DFT results

| formula | symmetry | case | lab value | functional | result |
|---|---|---|---|---|---|
| Ni2Zn3Si | Fd-3m | - | - | r²SCAN | r2SCAN λ⟨ω²⟩ with spin-orbit correction where applied 154 meV²; Allen–Dynes logarithmic average frequency 18.8 meV |
| monoclinic distrontium silicate | - | - | - | HSE | ε∞ 2.97; lowest zone-center optical phonon frequency 69 cm-1; highest phonon frequency at Γ with the non-analytical term correction 1031 cm-1 |
| SrRu2O6 | P-31m | (11-22) surface | - | r²SCAN | specific surface energy 0.9 J m⁻² |
| Co3Pt7 | C2/m | - | - | r²SCAN | shear elastic modulus 96 GPa; elastic modulus 255 GPa |
| barium metatantalate (BaTa2O6) | P-31m | - | BaTa2O6 (hexagonal, P6/mmm): density = 7.65 g/cm³ (experimental density) | r²SCAN | volumetric mass density 7.02 g/cm^3; signed distance to the hull of all other phases (positive above) 17 meV per atom; cohesive energy 7.15 eV atom⁻¹ |
| TiSn9O20 | C2/m | - | - | HSE | computed fundamental gap including spin–orbit effects 3.35 eV |
| Nb2PdAl3(21-30) surface | P63/mmc | - | - | r²SCAN | specific surface energy 2.2 J m⁻² |
| Cs2Te | Pnma | - | - | strained cells' stresses (r2SCAN) | longitudinal modulus used as AMSET input 16 GPa |
| ScAlN2 | Pna21 | - | - | an optimally tuned hybrid | computed band gap 4.7 eV |
| δ′-SrSiO3 | P21/c | - | SrSiO3 (Pm-3m): bulk modulus = 211 GPa (diamond-anvil cell P-V data) | r²SCAN | B0 86 GPa |
| L12 LuGa3(2 2 1) surface | - | - | - | r²SCAN | workfunction 4.0 eV |
| HoCo4Ni | P-6m2 | - | - | r²SCAN | volumetric mass density 9.40 g/cm^3; signed distance to the hull of all other phases (positive above) 49 meV per atom; DOS at EF 0.62 per eV per atom |
| W7Mo | Im-3m | - | - | r²SCAN | bandwidth of hyperbolic dispersion 0.00 eV; chroma 3; CIE 1976 lightness (L*) 79.4; CIELAB a* -2; CIE b* 3; plasma energy (minimum over polarisation directions) 7.44 eV |
| BeCdGe2Sb4 | I-4 | (114) surface | - | r²SCAN | specific surface energy 0.6 J m⁻² |
| Ca4Al2Si2O11 | C2 | - | - | r2SCAN+rVV10 | volumetric mass density 3.65 g/cm^3; signed distance to the hull of all other phases (positive above) 22 meV per atom; cohesive energy 6.37 eV atom⁻¹ |
| GdMn6Ge6 | P6/mmm | (10-10) surface | - | r²SCAN | specific surface energy 1.3 J m⁻² |